{"formula": "CaF2", "sg": "Fm-3m", "case": "-2% uniaxial strain along [110]", "xc": "r2SCAN meta-GGA", "remark": "without LO-TO splitting", "highest optical phonon frequency at Γ [cm⁻¹]": 337, "observed": "unstrained CaF2 (fluorite, Fm-3m): highest zone-centre phonon = 323 cm⁻¹ (single crystal, 300 K, Raman spectroscopy)"}
{"formula": "GaCaGeH", "sg": "P3m1", "xc": "r2SCAN meta-GGA", "average volume per atom [Å^3/atom]": 17.5, "observed": "volume = 17.90 Å³/atom (diffraction)"}
{"formula": "ZnPd2Mo", "sg": "I4/mmm", "xc": "r2SCAN meta-GGA", "average volume per atom [Å^3/atom]": 14.6}
{"formula": "Hg3MnSe4", "sg": "P-42m", "xc": "PBEsol+DMFT", "largest local d moment surviving at long times in the paramagnet [μ_B]": 4.786, "largest instantaneous d-electron local moment [μ_B]": 4.809}
{"formula": "rutile SnO2", "sg": "P42/mnm", "xc": "HSE06 hybrid DFT", "calculated band gap [eV]": 2.79, "observed": "band gap = 3.5 eV (rutile)"}
{"formula": "AuCuAg2Cs4Te4", "sg": "Imm2", "xc": "r2SCAN meta-GGA", "average volume per atom [Å^3/atom]": 36.6}
{"formula": "Al3Si", "sg": "Pm-3m", "case": "on the lattice of Al3Ge", "xc": "HSE06 hybrid DFT", "calculated band gap [eV]": 0.00}
{"formula": "Sn2InPtBa", "sg": "Imm2", "case": "-0.8% biaxial strain in the (001) plane", "xc": "PET-OMAD-S (machine-learned potential)", "average volume per atom [Å^3/atom]": 26.2}
{"formula": "KLi2LaP2", "sg": "P-3m1", "xc": "DFT-LDA", "elastic stiffness constant C13 [GPa]": 20.59, "elastic stiffness constant C33 [GPa]": 48.38, "elastic stiffness constant C44 [GPa]": 25.96, "Hill-averaged Poisson ratio": 0.186, "polycrystalline longitudinal sound velocity [km s⁻¹]": 4.966, "polycrystalline transverse sound velocity [km s⁻¹]": 3.085}
{"formula": "Mg3N2", "sg": "P63/mmc", "case": "-2.25% biaxial strain in the (0001) plane", "xc": "SG4", "E_strained − E_unstrained [meV/atom]": 12.18, "average of the two in-plane principal stresses (tension taken as positive) [GPa]": -7.157}
{"formula": "SrPb2S3", "sg": "Immm", "xc": "r2SCAN meta-GGA", "remark": "doubtful", "electron effective mass [m0]": 0.28}
{"formula": "Cs2SI3ClBr2", "sg": "Fmm2", "xc": "r2SCAN meta-GGA", "average I nearest-neighbor distance [Å]": 2.729}